Computed values

1. As7Ni12Y2 (P-6): DFT-PBE largest local magnetic moment (spin contribution) 0.000 μ_B
2. rhodochrosite (MnCO3) (R-3c): MS2 largest local magnetic moment (spin contribution) 4.551 μ_B [measured: ordered moment = 5 μB (calcite, for Mn)]
3. MgFe2O4 (I41/amd), -2.4% uniaxial strain along [100]: SCAN largest local magnetic moment (spin contribution) 4.098 μ_B [measured: MgFe2O4 (spinel, Fd-3m): ordered moment = 3.89 μB (for Fe, Fe3+ on tetrahedral A site, 14 mol% Mg on A sites, neutron diffraction)]
4. CoIrO6Pb3 (R-3c): PBE+U largest local magnetic moment (spin contribution) 2.640 μ_B
5. BrCrS (Pmmn), spins alternating (110) planes: DFT (r2SCAN) largest local magnetic moment (spin contribution) 2.821 μ_B [measured: BrCrS (Pmmn): ordered moment = 3.09 μB (for Cr, at 1.8 K, by neutron diffraction, on a powder)]
6. CoCu (C2/m), +0.8% uniaxial strain along [100]: DFT-PBE largest local magnetic moment (spin contribution) 1.600 μ_B, elastic strain energy 0.431 meV per atom, uniaxial tensile stress (negative in compression) 1.159 GPa
7. CoMo2 (Fm-3m): revPBE (remark: not the ground state; doubtful) largest local magnetic moment (spin contribution) 0.701 μ_B
8. MnSe (R-3m): PBE0 largest local magnetic moment (spin contribution) 4.459 μ_B
9. Fe2Ni3 (R-3m): DFT-PBEsol largest local magnetic moment (spin contribution) 2.413 μ_B
10. EuCo2Al9 (P6/mmm), at 5 GPa: DFT-PBEsol largest local magnetic moment (spin contribution) 6.724 μ_B
11. CaMn2Se3 (P-3m1): DFT (r2SCAN) (remark: not the ground state) largest local magnetic moment (spin contribution) 4.489 μ_B
12. MgMn2Se4 (Fd-3m): LDA (VWN) largest local magnetic moment (spin contribution) 2.178 μ_B
13. Cr3PSi (Pnma): DFT-PBE largest local magnetic moment (spin contribution) 0.860 μ_B
14. CdMn2O4 (Fddd): WC largest local magnetic moment (spin contribution) 3.600 μ_B
15. Br4CuKRb (I-4m2): hybrid DFT (HSE06) largest local magnetic moment (spin contribution) 0.546 μ_B
16. Mn2Na2O6Te (C2/m): PBE+U largest local magnetic moment (spin contribution) 4.600 μ_B
17. Ba2CoH6O6 (P2_1/c): DFT-PBE largest local magnetic moment (spin contribution) 2.436 μ_B
18. O7Pt2V2 (Fd-3m): PBE+U largest local magnetic moment (spin contribution) 1.950 μ_B
19. BaF8Fe2 (I422): PBE+U largest local magnetic moment (spin contribution) 4.400 μ_B
20. AgF6FeK2 (Fm-3m), +2% uniaxial strain along [111], other dimensions held: PBE+U (remark: not the ground state) largest local magnetic moment (spin contribution) 4.347 μ_B
21. FeMn3O7 (R-3): PBE+U largest local magnetic moment (spin contribution) 4.160 μ_B
22. OV (I4/mmm): rSCAN (remark: doubtful: the cell isn't fully relaxed) largest local magnetic moment (spin contribution) 2.499 μ_B
23. CrNaO2 (C2/m), +3% uniaxial strain along [001]: hybrid DFT (HSE06) largest local magnetic moment (spin contribution) 2.876 μ_B
24. BaO16V6 (Amm2): PBE+U largest local magnetic moment (spin contribution) 0.000 μ_B